r²SCAN run on SrGaF5 (space group C2/c) finished: volume = 16 Å³ per atom
GGA-PBEsol run on Li4SSe (space group P4/mmm) finished: volume = 17 Å³ per atom
SevenNet-0 (machine-learned potential) run on Y2Co3RhB4C2 (space group C222) finished: volume = 11 Å³ per atom
GGA-PBEsol run on Ti2Ru6C (space group Fm-3m) finished: volume = 13 Å³ per atom
r²SCAN run on ZrTi2Si2 (space group P4/mbm) finished: volume = 16 Å³ per atom
PET-OMAD-S (machine-learned potential) run on YScNb3C4 (space group Cm) finished: volume = 13 Å³ per atom
GGA-PBEsol run on tetragonal Fe2B finished: volume = 9 Å³ per atom [lab value: volume 9.24 Å³/atom (diffraction)]
r²SCAN run on SrGeOSe2 (space group P212121) finished: volume = 25 Å³ per atom
vdW-DF-C09 run on Ca2AgN (space group Cmcm) finished: volume = 20 Å³ per atom
r²SCAN run on BaSrCa4P2Sb2 (space group I4mm) finished: volume = 37 Å³ per atom
r²SCAN run on Fe2CoPt3 (space group P2/m) finished: volume = 14 Å³ per atom
MACE-MPA-0 (machine-learned potential) run on Ir4SiGe (space group Pmn21) finished: volume = 14 Å³ per atom
GGA-PBEsol run on In5As2Sb3 (space group Cm) finished: volume = 32 Å³ per atom
r²SCAN run on BaSrCaTaO6 (space group Cm) finished: volume = 15 Å³ per atom
LDA run on BiI2Br (space group P1) finished: volume = 37 Å³ per atom
PET-OMAD-S (machine-learned potential) run on In5AlN3As3 (space group P31m) finished: volume = 20 Å³ per atom
r²SCAN run on La3GeS2 (space group P-3m1) finished: volume = 28 Å³ per atom
r²SCAN run on La4PSbAs2 (space group Cmmm) finished: volume = 31 Å³ per atom
r2SCAN+D3(BJ) run on TaTi2SiC4 (space group P3m1) finished: volume = 13 Å³ per atom
PET-OMat-S (machine-learned potential) run on CrAlB (space group P2/m) finished: volume = 12 Å³ per atom
PET-OMAD-S (machine-learned potential) run on Sr3In4Ge2 (space group C2/m) finished: volume = 28 Å³ per atom
GGA-PBEsol run on Sc3MnNi2 (space group P4/mmm) finished: volume = 15 Å³ per atom
r²SCAN run on Na2Li2SrP2 (space group R-3m) finished: volume = 21 Å³ per atom
r2SCAN+D3(BJ)-ATM run on BaIrIn2 (space group Cmcm) finished: volume = 26 Å³ per atom [lab value: volume 25.71 Å³/atom (diffraction)]
HSEsol run on Nb2WSi3Ge3 (space group C2) finished: volume = 15 Å³ per atom
r²SCAN run on Mo3W3Ir4Ni2 (space group Imm2) finished: volume = 14 Å³ per atom
HSE run on Hf2PtNiGe2 (space group Cm) finished: volume = 18 Å³ per atom
PET-OMat-S (machine-learned potential) run on Ta4WMn5 (space group P4/mmm) finished: volume = 14 Å³ per atom
r²SCAN run on CoPt2Si3 (space group P21/m) finished: volume = 13 Å³ per atom
r²SCAN run on Ag12Al5Ga (space group P-62m) finished: volume = 16 Å³ per atom
GGA-PBEsol run on Sr2TiO3F2 (space group P4/nmm) finished: volume = 14 Å³ per atom
PET-OMat-S (machine-learned potential) run on TaNbWSi6 (space group Fmm2) finished: volume = 14 Å³ per atom